Calculated properties

With r2SCAN meta-GGA, we obtain for NbCuZnIn [Pmmm] an intraband plasma frequency of 4.22 eV, an rms electron group velocity at EF of 5.36 ×10⁵ m/s, a ρλ of 16.0 ×10⁻¹⁶ Ω m², a minimum plasma frequency of 4.00 eV, a maximum plasma frequency of 4.34 eV and a resistivity × MFP along the best axis of 15.0 ×10⁻¹⁶ Ω m².

With r2SCAN+rVV10, we obtain for orthorhombic C₁₀H₁₀BCl₂F₄Mo [Pmmn] an energy above the convex hull of 113 meV atom⁻¹, a cohesive energy (E_coh) of 4.93 eV per atom and a D_calc of 2.20 g/cc.

Calculations on tetragonal Ti₂Co₃Zn intermetallic [P4/mmm] with r2SCAN meta-GGA yield a shortest Ti–Co bond length of 2.51 Å and a shortest Co–Zn bond length of 2.54 Å.

Calculations on AlTa₄C₃ MAX phase with r2SCAN meta-GGA yield a mean Bader charge on tantalum atoms of 1.47 e, a mean Bader charge on aluminum atoms of -0.09 e and a mean Bader charge on carbon atoms of -1.93 e.

Calculations on monoclinic TlPHSe₃ [C2/m] with r2SCAN + SOC yield a valence-band spin splitting of 0.00 meV, a spin-splitting coefficient αVB of 0.00 eV Å, a spin-orbit-induced spin splitting in the conduction band of 0.00 meV and a k-linear conduction-band spin-splitting coefficient of 0.00 eV Å.

With r2SCAN meta-GGA, we obtain for hexagonal YFe₃ intermetallic [P6₃/mmc] a density of states at the Fermi level of 0.53 per eV per atom.

With r2SCAN+rVV10, we obtain for rhombohedral calcium hafnium antimonide CaHfSb₂ [R3m] an imaginary part of the dielectric constant due to interband transitions at 3 eV of 9.9 and an imaginary part of the dielectric constant due to interband transitions at 5 eV of 8.7.

Calculations on GdOF [P4/nmm] with r2SCAN meta-GGA yield a formation enthalpy of -4.1 eV per atom. In experiments on GdOF (R-3m), the formation enthalpy is -1201 kJ/mol (powder, 298 K, oxide melt drop solution calorimetry).